Simulation summary

1. ordered Ge₀.₅Si₀.₅C (space group P4̄m2, no. 115), Bi_Ge, substituted fraction x = 1/8: AM05 theoretical widest gap near the Fermi level 1.317 eV, theoretical gap between filled and empty levels 0.000 eV
2. CuInO2 (space group R3m): r2SCAN density of states within about 0.2 eV of the Fermi level 0.376 states/eV per atom, mean Fermi velocity 1.854 10⁵ m/s
3. ZrTaAlC (space group P6̄m2, no. 187), Hf_Zr, dopant: Hf, 25%: SCAN density of states within about 0.4 eV of the Fermi level 0.312 states/eV per atom
4. GaAl₅ (space group C2/m, no. 12): PET-OMAD-S (machine-learned potential) volume 16.3 Å³/atom
5. ordered Sn₀.₁Si₀.₄Ge₀.₅ (space group Cm, no. 8), B_Si (site 4 of 4), substituted fraction x = 1/12: PBEsol substitution energy 0.90 eV
6. PtSi, (100) film, about 11 Å thick, with Ge for the outermost Si: PW91 work function 4.79 eV
7. VPtSi (space group F-43m), (110) surface, 10.2 Å film: revPBE (remark: doubtful) magnetic moment 0.19 μB/atom
8. PdPb₂ (space group I4/mcm, no. 140), Pt_Pd, dopant: Pt, 25%: SCAN density of states within about 0.4 eV of the Fermi level 0.458 states/eV per atom
9. GeSi₄C (space group P3m1, no. 156): PBEsol theoretical band gap 0.00 eV
10. La2YLuO6 (space group P3m1), (11-20) surface, 7.6 Å film: WC (remark: doubtful: it includes the strain energy of another functional's geometry) surface energy 1.21 J/m2
11. Cu2ZnSnS4 (space group I-42m), neutral Zn vacancy, 32-atom cell, from the pure elements: PBEsol formation energy 2.18 eV
12. Ta₃Nb₃CN₅ (space group Pm, no. 6): MACE-MPA-0 (machine-learned potential) volume 11.6 Å³/atom
13. ordered Ga₀.₂₅Al₀.₇₅N (010) surface (space group Cm, no. 8), 4.7 Å thick film: PBEsol surface energy 2.35 J/m2
14. CuAl2-type chromium diantimonide (101) surface, 4.3 Å thick film: PBE magnetic moment 1.26 μB/atom
15. Cs₂PdI₂F₄ (100) surface (space group C2/m, no. 12), 4.4 Å thick film: PBE electron affinity 4.51 eV
16. Fe2PtCo (space group Pmmm): PBEsol magnetic moment 1.82 μB/atom
17. TiMoCo (space group Ima2, no. 46): MACE-MPA-0 (machine-learned potential) shear modulus (Hill average) 52.36 GPa, Young's modulus (Hill average) 144.0 GPa, Poisson's ratio (Hill average) 0.375, longitudinal speed of sound in a polycrystal 5.735 km/s, transverse speed of sound in a polycrystal 2.566 km/s, elastic Debye temperature 356.6 K
18. scandium orthoniobate (ScNbO₄) (space group Pmn2₁, no. 31), (100) surface, 5.1 Å thick film: PBEsol theoretical smallest direct gap 3.189 eV [experiment: bulk ScNbO4 (monoclinic wolframite-type, P2/c): band gap 4.8 eV (powder, UV-vis diffuse reflectance)]
19. ordered Sn₀.₁₂₅Si₀.₃₇₅Ge₀.₅ (space group Fmm2, no. 42): SevenNet-l3i5 (machine-learned potential) volume 23.6 Å³/atom
20. Pb5S4Se (space group C2/m), neutral Li interstitial, 30-atom cell, from the pure elements: PBEsol formation energy -0.27 eV
21. ordered GaSe₀.₆₂₅S₀.₃₇₅ (space group P3m1, no. 156), neutral v_Se (site 5 of 5), 48-atom cell, chemical potentials of the pure elements: LDA (remark: doubtful: it includes the strain energy of another functional's geometry) formation energy 2.86 eV
22. zinc-blende gallium monophosphide (110) surface (space group F4̄3m, no. 216), 9.6 Å thick film: PBE+SOC electron affinity 4.38 eV [experiment: electron affinity 3.45 eV (single crystal, (110) face, cleaved surface, approximate preliminary value, photoemission)]
23. orthorhombic tridymite (SiO2) (space group C2221): PET-OMat-S (machine-learned potential) volume 15.6 Å³/atom [experiment: volume 15.08 Å³/atom (diffraction)]
24. Sn2Ge2C (space group Cm), In substituting for Sn (site 2 of 4), 25% In: PBE density of states within about 0.4 eV of the Fermi level 0.149 states/eV per atom
25. WCrSi₄ (space group C2/m, no. 12): PBEsol formation energy -0.44 eV/atom
26. B2 MgAu (110) surface, 6.9 Å thick film: PBE (remark: doubtful: it includes the strain energy of another functional's geometry) surface energy 0.78 J/m2
27. W₃MoS₃Se₅ (space group P3m1, no. 156), neutral v_Se (site 5 of 5), 36-atom cell, chemical potentials of the pure elements: rev-vdW-DF2 (remark: doubtful: it includes the strain energy of another functional's geometry) formation energy 2.69 eV
28. ordered Sc₀.₅In₀.₅N (space group P3m1, no. 156): PBEsol lowest optical phonon at the zone centre (negative if imaginary) 121.5 cm⁻¹, mean electronic relative permittivity 6.931
29. Ag₃Zn (111) surface (space group Pm3̄m, no. 221), 6.9 Å thick film: PBE work function 4.23 eV
30. TiNbS4 (space group Cmmm): RPBE (remark: doubtful: it includes the strain energy of another functional's geometry) formation energy -0.93 eV/atom
31. AuCuSb (010) surface (space group Pmm2, no. 25), 6.3 Å thick film: LDA density of states within about 0.2 eV of the Fermi level 0.452 states/eV per atom
32. AgTiGe, film, in (101̄0) orientation,, about 12 Å thick, orientation given in the ordered crystal's axes, with thallium in place of the outermost silver: r2SCAN magnetic moment 0.32 μB/atom